First-principles data

At the r2SCAN+rVV10 level, Sr2Mg2CuP3 [P63/mmc] shows a magnetization M of 0.00 μB per atom.
At the r²SCAN level, LaIn3 [Pm-3m] shows an E_f of -0.59 eV per atom. In the lab, it shows a formation enthalpy of -49.94 kcal/mol (AuCu3 type, 298 K, DTA).
At the DD-r2SCANH with spin-orbit coupling level, SrHfO3 [Pnma] shows a calculated band gap of 6.86 eV. Experiment gives SrHfO3 (Pnma) a band gap of 6.1 eV (film, spectroscopic ellipsometry).
At the r²SCAN level, Zr3Hg [Pm-3m] shows a mass per unit volume of 9.06 g cm⁻³, an energy relative to competing phases of 62 meV atom⁻¹, a cohesive energy per atom of 4.53 eV per atom and a N(EF) of 0.81 per eV per atom.
According to r²SCAN, the (110) surface of Ca3SiO [Pm-3m] has a specific surface energy of 0.88 J/m^2.
According to r2SCAN+rVV10, the (0001) surface of ThNF [R-3m] has an ionisation potential (IP) with the slab's exchange-correlation functional of 4.23 eV and an E_vac − E_CBM with the slab's XC functional of 1.68 eV.
According to r2SCAN+rVV10, delta-AlO(OH) [Pmn2_1] has an E_f of -2.53 eV per atom. Experiment gives AlO(OH) (boehmite, Cmcm) a formation enthalpy of -2.591 eV/atom (298 K).
At the r2SCAN+rVV10 level, Te2O3F2 [P-1] shows a mass per unit volume of 5.71 g cm⁻³, an energy relative to competing phases of -20 meV atom⁻¹ and a cohesive energy per atom of 3.76 eV per atom.
According to r2SCAN, InP, doped with 10^18.3 cm⁻³ Mg, grown at 1000 °C with anion share 0.6 has a decimal logarithm of the hole number density per cubic centimetre of 18.21, an acceptor energy level of 0.0331 eV, a log10 of the solubility limit in cm⁻³ of 19.92 and a supersaturation of the dopant of -0.634 eV.
At the r²SCAN level, BeGa2O4 [I-42d] shows a volume of 10.0 Å³/atom.
According to r²SCAN, the (0001) surface plane of CaNiAl4Si2 [P-3m1] (spin polarisation off) has a specific surface energy of 1.16 J/m^2.
According to HSE, CsYSe2 [P6_3/mmc] has a calculated direct band gap of 3.49 eV.